Calculated properties

1. 1T-FeCl2 (P-3m1): rev-vdW-DF2 volume 20.3 Å³ per atom [experiment: FeCl2 (R-3m): volume 21.91 Å³/atom (diffraction)]
2. hexagonal AsS₃SbY₄ (P6̄m2): SevenNet-l3i5 (machine-learned potential) volume 26.7 Å³ per atom
3. tetragonal CaO₃Ru (I4/mcm): PBEsol volume 11.3 Å³ per atom [experiment: CaO3Ru (Pnma): volume 11.29 Å³/atom (diffraction)]
4. rock-salt AgCl (Fm3̄m): PW91 volume 22.0 Å³ per atom [experiment: volume 21.33 Å³/atom (diffraction)]
5. triclinic Hf₂S₄Se₃TeZr₂ (P1): PBEsol volume 30.8 Å³ per atom
6. tetragonal CaNi₂Si₂ (I4/mmm): PBE volume 15.5 Å³ per atom
7. orthorhombic ordered WS₀.₅Se₁.₅ (Pmc2₁): PET-OMat-S+D3(BJ) (machine-learned potential) volume 19.4 Å³ per atom
8. tetragonal As₂Ru₂Sr (I4/mmm): PET-OMat-S (machine-learned potential) volume 20.2 Å³ per atom
9. rhombohedral Ag₂O₆TiW (R3): MS2 volume 11.6 Å³ per atom
10. face-centered cubic Ru: PBE volume 14.0 Å³ per atom [experiment: Ru (P63/mmc): volume 13.55 Å³/atom (diffraction)]
11. hexagonal C₂MnV (P6̄m2): PET-OMat-S (machine-learned potential) volume 8.5 Å³ per atom
12. trigonal ordered Ga₀.₅Al₀.₅N (P3m1): LDA volume 10.7 Å³ per atom
13. cubic AuCo₃ (Pm3̄m): PET-OMat-S (machine-learned potential) volume 12.7 Å³ per atom
14. rhombohedral ordered AlP₀.₆As₀.₄ (R3m): PET-OMAD-S+D3(BJ) (machine-learned potential) volume 20.8 Å³ per atom
15. δ-WN (P-6m2): PBE volume 10.3 Å³ per atom [experiment: volume 10.23 Å³/atom (diffraction)]
16. GeSc2Te3S (Imm2): MACE-MPA-0 (machine-learned potential) volume 27.8 Å³ per atom